GGA-PBEsol run on GaAl₂Sb₃ [Cc, No. 9] finished: volume = 29.0 Å³/atom
HSE run on strontium titanium oxide [R3m, No. 160] finished: volume = 11.9 Å³/atom; vs measured: SrTiO3 (Pm-3m): volume = 11.91 Å³/atom (diffraction)
r²SCAN run on CuAu-type NbIr finished: volume = 15.9 Å³/atom; vs measured: volume = 15.66 Å³/atom (diffraction)
PET-OMat-S (machine-learned potential) run on Fe13Ga3 [Amm2] finished: volume = 12.0 Å³/atom
EAM (force field) run on ZrFeNiPd₃ [R3m, No. 160] finished: volume = 15.0 Å³/atom
r²SCAN run on Na₅AuBr₃Cl [Cm, No. 8] finished: volume = 25.3 Å³/atom
HSE run on Pb₄STeSe₂ [P4/mmm, No. 123] finished: volume = 30.1 Å³/atom
PET-OMAD-S (machine-learned potential) run on Hf₂CSe [R3m, No. 160] finished: volume = 15.5 Å³/atom